Simulation summary

Compound  Symmetry  System  Theory  Result  expt.
Ru2PS2Br  P21, monoclinic  substitutional selenium on the bromine site (Se_Br), 1 out of 4  DFT (LDA)  cell length a 5.690 Å; cell parameter along the b axis 5.666 Å; cell parameter along the c axis 5.720 Å; average distance from the impurity site to the 4 nearest atoms 2.437 Å; ΔV_atom/V_atom -0.772 %  -
Cd2HgSTe2  P3m1  Bi substituting for Te (next to 1 Cd and 3 Hg), 1 in 8  DFT-r2SCAN  cell length a 4.458 Å; cell parameter along the c axis 11.12 Å; average distance from the impurity site to the 4 nearest atoms 2.826 Å; ΔV_atom/V_atom -0.137 %  -
Hf3ZrN4  Imm2, orthorhombic  substitutional lead on the hafnium site (Pb_Hf) (site 1 of 2), doped with 16.7% lead  DFT (LDA)  cell length a 3.169 Å; cell parameter along the b axis 10.93 Å; cell parameter along the c axis 5.480 Å; average distance from the impurity site to the 6 nearest atoms 2.456 Å; ΔV_atom/V_atom 5.468 %  -
MnZn5Se6  Pmm2, orthorhombic  substitutional bismuth on the selenium site (Bi_Se) (site 4 of 4), 1 out of 12  DFT-PBE  cell length a 4.042 Å; cell parameter along the b axis 12.40 Å; cell parameter along the c axis 5.798 Å; average distance from the impurity site to the 4 nearest atoms 2.702 Å; ΔV_atom/V_atom 1.785 %  -
alpha-HGaO2  Pnma, orthorhombic  -  DFT-PBEsol  cell length a 9.790 Å; cell parameter along the b axis 2.971 Å; cell parameter along the c axis 4.469 Å; crystallographic density Dx 5.250 g/cc; average nearest-neighbor distance 1.384 Å; shortest nearest-neighbor distance 1.033 Å  a = 9.782, b = 2.971, c = 4.519 Å (303 K, diffraction, on the paper's own axes), density 5.23 g/cm³ (orthorhombic, 298 K)
PtTe  R-3m, rhombohedral  substitutional antimony on the platinum site (Sb_Pt), 1 out of 14  PBE+D3(BJ)  cell length a 4.002 Å; cell parameter along the c axis 19.54 Å; average distance from the impurity site to the 6 nearest atoms 2.841 Å; ΔV_atom/V_atom 1.141 %  -
CaHfO2F2  R3m, rhombohedral  -  DFT-PBE  cell length a 3.711 Å; cell parameter along the c axis 18.85 Å; crystallographic density Dx 6.393 g/cc; average nearest-neighbor distance 2.165 Å; average distance from Ca to its 8 nearest neighbors 2.426 Å  -
Sn2CGe  P-4m2, tetragonal  -  DFT-r2SCAN  cell length a 3.931 Å; cell parameter along the c axis 5.663 Å  -
Ga3AlAs2Bi2  Pm  Si substituting for Ga (site 3 of 3), 16.7% Si  DFT-PBE  cell length a 7.487 Å; cell parameter along the b axis 4.330 Å; cell parameter along the c axis 7.450 Å; average distance from the impurity site to the 4 nearest atoms 2.629 Å; ΔV_atom/V_atom 0.325 %  -
cubic perovskite barium zirconate  -  substitutional lead on the barium site (Pb_Ba), 1 out of 7  DFT-PBEsol  cell length a 4.177 Å; ΔV_atom/V_atom -0.151 %  -
SnSi3CGe3  Pmm2, orthorhombic  substitutional indium on the tin site (In_Sn), 1 out of 4  DFT-r2SCAN  cell length a 3.614 Å; cell parameter along the b axis 7.844 Å; cell parameter along the c axis 5.389 Å; average distance from the impurity site to the 4 nearest atoms 2.622 Å; ΔV_atom/V_atom -1.321 %  -
MoSnS4  P-6m2  -  r²SCAN+D3(BJ)  cell length a 3.375 Å; cell parameter along the c axis 12.19 Å  -